DFT results

Crystal, Space group, System, Theory, Remark, Result, experiment
trigonal Hf2ZrSSe5, P3m1, +0.8% (0001) biaxial strain, PBE+D3(BJ), -, strain energy 1.336 meV per atom; mean in-plane stress (negative in compression) 1.103 GPa, -
Sn5Ge3Si2, Cm, -, PET-OMat-S (machine-learned potential), -, G_H 30.74 GPa; VRH-averaged elastic modulus E 75.56 GPa, -
hexagonal Si4C3Ge, P6_3mc, -, rev-vdW-DF2, -, electronic DOS in a window of about ±0.4 eV centered on the Fermi energy 0.212 states/eV per atom, -
monoclinic W2Re2S7Se, Pm, -, r2SCAN+D3(BJ), -, atomic volume 18 Å³ per atom, -
hexagonal HfN, P6_3/mmc, -, PBEsol, -, electronic DOS in a window of about ±0.2 eV centered on the Fermi energy 0.262 states/eV per atom, -
cubic Mg4Se3S, P-43m, -, PBEsol, -, calculated smallest valence-to-conduction band gap at the same k-point 2.610 eV, -
cubic Mn3Pt, Pm-3m, -, LDA, not the ground state, net magnetic moment μ 0.4 Bohr magnetons per atom, -
rhombohedral Sn3Si5, R3m, -, GFN1-xTB (tight binding), -, K_0 66 GPa, -
cubic Rb4GeS4, P-43m, -, vdW-DF2, -, calculated smallest valence-to-conduction band gap at the same k-point 2.068 eV, -
hexagonal Be3InPBi2, P-6m2, -, PBEsol, -, electronic DOS in a window of about ±0.2 eV centered on the Fermi energy 0.352 states/eV per atom, -
Co6PtNi, P-6m2, +1% uniaxial strain along [11-20], PBEsol, -, electronic DOS in a window of about ±0.2 eV centered on the Fermi energy 0.704 states/eV per atom; spin polarisation near the Fermi level -51.34 %; largest local spin magnetic moment μ_spin 1.690 μ_B; strain energy 0.948 meV per atom; longitudinal stress in uniaxial tension (+) or compression (−) 2.690 GPa, -
Zn3CTe, Pmmm, at 4 GPa, LDA, -, atomic volume 16 Å³ per atom, -
hexagonal V2Ru3Sb4, P6_3/mmc, -, PBE, -, unit-cell parameter a 8.518 Å; lattice parameter c 5.415 Å, -
hexagonal ScInN2, P-6m2, uniaxial strain ∥ [0001]: +1.2%, PBEsol, -, strain energy 1.088 meV per atom; longitudinal stress in uniaxial tension (+) or compression (−) 2.188 GPa, -
tetragonal PtNi3Ge2Si2, P4mm, -1% (001) biaxial strain, PBE, -, unit-cell parameter a 3.276 Å; lattice parameter c 9.868 Å; ρ 8.977 g/cm3; average nearest-neighbour interatomic distance 2.389 Å; smallest first-neighbour distance of platinum 2.478 Å; longest Pt–X distance (X = first-shell neighbor) 2.854 Å, -
cubic LiCa2Mg, Fm-3m, -, PBE, -, electronic DOS in a window of about ±0.2 eV centered on the Fermi energy 1.101 states/eV per atom; avg. Fermi velocity v_F 4.399 10⁵ m/s, -
rhombohedral ZrNbC2, R-3m, uniaxial strain ∥ [0001]: -0.75%, PBE, -, average transverse strain 0.180 %, -
monoclinic MgZn7O8, Pm, "uniaxial [001] strain of -1.5%, laterally clamped", PBE, -, hole effective mass (harmonic mean over directions) 0.567 mₑ; strain energy 1.604 meV per atom; longitudinal stress in uniaxial tension (+) or compression (−) -2.835 GPa, -
monoclinic AlGaN2, C2/m, -, rev-vdW-DF2, -, heat of formation -0.6 eV atom⁻¹, -
tetragonal PbZnO2, P4/nmm, +3% (001) biaxial strain, PBEsol, -, atomic volume 18 Å³ per atom, -
monoclinic Ga2NAs, Cm, +0.5% (001) biaxial strain, PBEsol, -, atomic volume 17 Å³ per atom, -
trigonal IrRh2, P-3m1, -0.8% (0001) biaxial strain, PBE, -, electronic DOS in a window of about ±0.2 eV centered on the Fermi energy 1.209 states/eV per atom; strain energy 3.668 meV per atom; mean in-plane stress (negative in compression) -5.273 GPa, -
trigonal ScCoTeSe, P3m1, -, PBE, -, electronic DOS in a window of about ±0.2 eV centered on the Fermi energy 0.767 states/eV per atom; avg. Fermi velocity v_F 2.940 10⁵ m/s, -
orthorhombic HfTiC2, Pmmn, "biaxially strained by +2.25% in the (010) plane, cell otherwise fixed", PBE, doubtful, strain energy 19.34 meV per atom, -
rhombohedral Cd2TiSnO6, R3, "biaxially strained by +2% in the (0001) plane, cell otherwise fixed", HSE06, -, calculated electronic band gap 3.5 eV, -
tetragonal InVO4, I4_1/a, keeping the YVO4 lattice, PBEsol, -, total (electronic + ionic) dielectric constant 27, -
InSe, -, "freestanding sheet, uniaxial ΔL/L_0 = +1.6% along the in-plane direction orthogonal to a shortest lattice vector", PBEsol, -, CBM depth below vacuum 4.4 eV, -
rhombohedral GaAlO3, R-3, -, SevenNet-l3i5 (machine-learned potential), -, C44 86.33 GPa, -
T2-Mo5B2Si, -, under 2.5 GPa pressure, r2SCAN, -, atomic volume 13 Å³ per atom, Mo5B2Si (I4/mcm) at ambient pressure: volume = 12.46 Å³/atom (diffraction)
monoclinic SnSi3Ge4, Cm, -, PBE, doubtful: the gap is so narrow that the bands may be crossed or inverted, calculated smallest valence-to-conduction band gap at the same k-point 0.041 eV, -
monoclinic MnFe3B4, Pm, -1% (001) biaxial strain, LDA, -, calculated electronic band gap 0.0 eV, -
orthorhombic Sc3CoGeSi, Pnma, -, PBE, -, unit-cell parameter a 10.82 Å; lattice parameter b 4.015 Å; lattice parameter c 10.07 Å, -